Computed values

With DFT-PBE, we obtain for TaNb4C5 [R-3m] (+1.5% biaxial strain in the (0001) plane) a volume of 11.5 Å³/atom.

Calculations on 2H-CuGaO2 [P6_3/mmc, no. 194] with WC yield a volume of 11.0 Å³/atom. When CuGaO2 (R-3m) is measured, the volume is 11.32 Å³/atom (diffraction).

With DFT-PBEsol, we obtain for Ba2PbTiO6 [P4/mmm] a volume of 14.3 Å³/atom.

With PBE+U, we obtain for Na2CrI6O18 [P-1, no. 2] a volume of 15.3 Å³/atom.

With LAK, we obtain for Pb3ZrSn2O9 [Pmm2, no. 25] a volume of 14.4 Å³/atom.

With DFT-PBE, we obtain for Ga2Al4AsPSb4 [P3m1] (-2.4% biaxial strain in the (0001) plane) a volume of 26.4 Å³/atom.

With PET-OMat-S (machine-learned potential), we obtain for Sn3As2 [Pn-3m] a volume of 31.6 Å³/atom.

Calculations on rutile-type VF2 (+0.5% biaxial strain in the (001) plane) with MACE-MPA-0 (machine-learned potential) yield a volume of 13.1 Å³/atom. In the lab, unstrained VF2 (P42/mnm) shows a volume of 12.44 Å³/atom (diffraction).

Calculations on Ag2Cu3AuSn2 [Pm, no. 6] (-0.5% biaxial strain in the (001) plane) with DFT (LDA) yield a volume of 15.6 Å³/atom.

With PET-OMat-S (machine-learned potential), we obtain for orthorhombic BaI2 [Pnma] (+1.5% uniaxial strain along [100]) a volume of 44.6 Å³/atom. In the lab, unstrained BaI2 (Pnma) shows a volume of 42.18 Å³/atom (diffraction).

Calculations on cubic Li2S (+3.6% biaxial strain in the (110) plane) with DFT (LDA) yield a volume of 15.2 Å³/atom. Experimentally, unstrained Li2S (Fm-3m) has a volume of 15.62 Å³/atom (diffraction).

Calculations on TaP [P-6m2] with DFT (LDA) yield a volume of 15.2 Å³/atom.

With LAK, we obtain for rock-salt HfN [Fm-3m, no. 225] a volume of 11.8 Å³/atom. When it is measured, the volume is 11.53 Å³/atom (diffraction).

Calculations on GeBi2S2Te2 [Cm] (at 4 GPa) with rev-vdW-DF2 yield a volume of 28.2 Å³/atom.

Calculations on ordered Sc0.2Ga0.4Al0.4N [C2/m, no. 12] with DFT-PBE yield a volume of 9.6 Å³/atom.

Calculations on Ca2FeMoO6 [P21/c] with DFT-PBEsol (remark: doubtful) yield a volume of 10.7 Å³/atom. Experiment gives it a volume of 11.52 Å³/atom (diffraction).

Calculations on PdNi3 [Pmmm, no. 47] with EAM (force field) yield a volume of 12.0 Å³/atom.

Calculations on double perovskite ScBa2TaO6 [Fm-3m, no. 225] (P4/mmm order with 100% unlike pairs) with SevenNet-0 (machine-learned potential) yield a volume of 14.4 Å³/atom.

Calculations on hcp Au [P6_3/mmc, no. 194] (+1.6% biaxial strain in the (11-20) plane) with PBE+D3 yield a volume of 17.3 Å³/atom. As measured, unstrained Au (P63/mmc) has a volume of 17.77 Å³/atom (diffraction).

With DFT-PBEsol, we obtain for Ba2SnTiO6 [Amm2, no. 38] (+0.5% uniaxial strain along [001]) a volume of 13.5 Å³/atom.

Calculations on TiTaGeSi3 [C2, no. 5] (-1.2% biaxial strain in the (100) plane) with DFT-PBE yield a volume of 14.6 Å³/atom.

Calculations on WTi4C5 [R-3m, no. 166] with SevenNet-0 (machine-learned potential) yield a volume of 10.2 Å³/atom.

Calculations on NbMoO5 [Amm2] with DFT-PBEsol yield a volume of 13.4 Å³/atom.

With DFT-r2SCAN, we obtain for CsMnI3 [P6_3/mmc, no. 194] (+3% biaxial strain in the (0001) plane) a volume of 43.5 Å³/atom. In the lab, unstrained CsMnI3 (P63/mmc) shows a volume of 40.42 Å³/atom (diffraction).

With DFT-PBE, we obtain for ScGa2AlO6 [R3, no. 146] a volume of 10.2 Å³/atom.

Calculations on ordered Cd0.25Zn0.75Se0.25Te0.75 [P3m1, no. 156] (at 1.5 GPa) with Stillinger-Weber (force field) yield a volume of 27.4 Å³/atom.

With DFT-PBEsol, we obtain for RhCuAl2 [P4mm, no. 99] a volume of 13.5 Å³/atom.

Calculations on SrCaTi2O6 [Cmmm] (-1% biaxial strain in the (001) plane) with RPBE+U yield a volume of 12.1 Å³/atom.

Calculations on B1 ScS with DFT-PBEsol yield a volume of 17.1 Å³/atom. When it is measured, the volume is 17.23 Å³/atom (diffraction).

Calculations on Cu2Co3 [P-3m1, no. 164] with EAM (force field) yield a volume of 12.9 Å³/atom.

Calculations on Ru (at 6 GPa) with DFT (LDA) yield a volume of 12.9 Å³/atom. Experimentally, Ru (P63/mmc) at ambient pressure has a volume of 13.57 Å³/atom (diffraction).

With DFT-PBE, we obtain for Ag2Co7Sn2Bi [P3m1] a volume of 14.6 Å³/atom.